3R-molybdenum(IV) sulfide, -3% equibiaxial strain in (0001), other strain components zero / PBE+D3(BJ) (remark: without LO-TO splitting) / highest optical phonon frequency at Γ 476 cm^-1; vs measured: unstrained MoS2 (P63/mmc): highest zone-centre phonon 470 cm⁻¹ (300 K, infrared reflectivity)